Simulation summary

## rhombohedral Pt₄Si₃Ge (space group R3m)
HSE06 hybrid DFT results
volume per atom: 15.1 Å^3/atom

## Ba2LaTaSe6 (space group R-3)
MACE-MPA-0+D3(BJ) (machine-learned potential) results
volume per atom: 30.0 Å^3/atom

## trigonal Ag₂KRbTe₂ (space group P-3m1)
MACE-MPA-0 (machine-learned potential) results
volume per atom: 34.8 Å^3/atom

## BaSr2CaSeS3 (space group Pm)
DFT (PBEsol) results
volume per atom: 27.7 Å^3/atom

## rhombohedral Al₃CoTi₂ (space group R-3m)
HSE06 hybrid DFT results
volume per atom: 14.5 Å^3/atom

## tetragonal Sn₂Pb₃SeTe₄ (space group I4mm), at 6 GPa
optB86b-vdW results
volume per atom: 29.2 Å^3/atom

## MoN2 (space group P6422)
BEEF-vdW results
volume per atom: 20.9 Å^3/atom

## monoclinic arsenic(III) telluride, +2% biaxial strain in the (001) plane
PET-MAD-S 1.6+D3(BJ) (machine-learned potential) results
volume per atom: 29.9 Å^3/atom
experimental value: unstrained As2Te3 (C2/m): volume = 28.45 Å³/atom (diffraction)

## Cr3MnGa2 (space group P4mm)
DFT (PBEsol) results
volume per atom: 11.9 Å^3/atom

## ilmenite-type ZnSnO3 (space group R-3)
PET-OMat-S (machine-learned potential) results
volume per atom: 11.9 Å^3/atom

## monoclinic Au₂RbCs₃AsP (space group Pm)
PET-MAD-S 1.6 (machine-learned potential) results
volume per atom: 35.2 Å^3/atom

## tetragonal Si₅C (space group I-4m2), +1.5% biaxial strain in the (001) plane
GFN1-xTB (tight binding) results
volume per atom: 18.1 Å^3/atom

## Sc2SnP (space group Cmcm)
PET-OMat-S (machine-learned potential) results
volume per atom: 21.6 Å^3/atom

## rhombohedral WV₃Ta₂ (space group R-3m)
revTPSS results
volume per atom: 15.3 Å^3/atom

## tetragonal SnCu₂SiS₄ (space group I-42m)
DFT (PBEsol) results
volume per atom: 19.3 Å^3/atom

## monoclinic indium(II) selenide (InSe) (space group C2/m), -0.75% biaxial strain in the (100) plane
r²SCAN+rVV10 results
remark: doubtful: it relaxed to a cell whose proportions differ from the given one's by over 8%
volume per atom: 26.3 Å^3/atom

## orthorhombic Cd₅Se₃Te₂ (space group Imm2), +0.8% biaxial strain in the (010) plane
bond-order (force field) results
volume per atom: 30.2 Å^3/atom

## cubic CaSr₃O₄ (space group Pm-3m), +1% uniaxial strain along [001]
DFT (PBEsol) results
volume per atom: 16.3 Å^3/atom

## CaO2 (space group Cmcm), -3% biaxial strain in the (001) plane
DFT (PBEsol) results
volume per atom: 13.3 Å^3/atom

## orthorhombic Al₂CoRu (space group Cmmm)
DFT (PBEsol) results
volume per atom: 12.3 Å^3/atom

## CdHgO2 (space group P63/mmc)
rVV10 results
volume per atom: 17.3 Å^3/atom
experimental value: CdHgO2 (C2/m): volume = 15.04 Å³/atom (diffraction)

## monoclinic GaAcLi₂Se₃S (space group Cm)
r²SCAN+D3(BJ)-ATM+SOC results
volume per atom: 22.9 Å^3/atom

## SnPb2O4 (space group P1)
rVV10 results
volume per atom: 18.4 Å^3/atom

## SiGeN2O (space group P1), -0.75% biaxial strain in the (001) plane
HSE06 hybrid DFT results
volume per atom: 12.1 Å^3/atom